DFT-HSE06 predicts that orthorhombic GeS [Pnma] has a computed direct gap E_g,dir of 1.802 eV. In experiments on it, the smallest direct gap is 1.6 eV (single crystal, room-temperature absorption). DFT-PBEsol gives a rutile TiO2(110) slab [P4_2/mnm, tetragonal] (film 9.7 angstroms in thickness) an E_vac − E_CBM of 6.0 eV. Measurements on TiO2 (rutile, P42/mnm) find an electron affinity of 3.9 eV (approximate). DFT-PBEsol gives a two-dimensional (2D) nanosheet of TaHfTe4 [P2/m, monoclinic] (1L) (remark: doubtful: it includes the strain energy of another functional's geometry) an E_f of -0.5 eV per atom. DFT-PBE gives a neutral Se vacancy in PdSe2 [Pa-3] (24-atom cell, Pd-rich) an E_f of 0.6 eV. DFT (LDA) predicts that AlGa2InO6 [R3, rhombohedral] (remark: doubtful) has a hole effective mass (harmonic mean over directions) of 2.166 m0. PBE+D3(BJ) predicts that a GaInAs2(11-20) slab [R3m, rhombohedral] (film 10.6 angstroms in thickness) has an E_vac − E_CBM of 4.0 eV. DFT-PBEsol gives a zinc-blende CdO(110) slab (film 5.4 angstroms in thickness) an average nearest-neighbor distance of 2.114 Å, a film thickness measured between the outermost atomic centers of 3.622 Å and a shortest nearest-neighbor distance of 2.079 Å. PBE0@PBE predicts that a sheet of HfSSe [P2/m] (1 layer) has an E_vac − E_CBM of 4.5 eV.